Simulation summary

* SnGeSb2Te5 (Cm), (010) surface, 6.1 Å film: MACE-MPA-0 (machine-learned potential) specific surface energy 0.1 J/m²
* Be3CdO4 (Amm2, No. 38): MACE-MPA-0+D3(BJ) (machine-learned potential) volume per atom 10 A^3/atom
* Ge3N8Sn3 (P-6, No. 174), Sb replacing Sn, on 1 of 6 sublattice sites: DFT-PBEsol lattice parameter a 8.407 angstrom, c 3.257 angstrom, average nearest-neighbor distance at the 4-coordinate dopant site 2.029 angstrom, relative variation of the volume per atom 0.712 %
* Na3BiO4 (Cmmm), N substituting for O (6-fold site), under -0.8% of biaxial strain in the (001) plane (on the ordered crystal's own axes), 6.25% N: DFT-PBE calculated maximum gap around the Fermi energy 0.742 eV, calculated HOMO-LUMO energy gap ΔE_HL 0.742 eV [experiment: undoped Na3BiO4 (monoclinic, P2/c): band gap = 2.61 eV (powder)]
* O8Si2TiZr (Pmm2, No. 25): DFT-PBE crystallographic density D_x 2.810 g/cm^3, average nearest-neighbour interatomic distance 1.743 angstrom, lattice parameter a 3.763 angstrom, lattice constant b 5.860 angstrom, c 8.663 angstrom, average bond length from Si to its 5 closest atoms 1.759 angstrom
* 3R-molybdenum disulfide, sheet, layer count 1: DFT-PBEsol E_vac − E_CBM 4.4 eV [experiment: MoS2 (P63/mmc): electron affinity = 4 eV]
* CoNiPt(0 1 0) slab (Imm2, No. 44), 8.9 Å thick film: PET-OMat-S (machine-learned potential) specific surface energy 2.3 J/m²
* LuRbSe2(11-20) slab (R-3m, No. 166), 8.3 Å thick film: DFT-PBE calculated bandgap 2.1 eV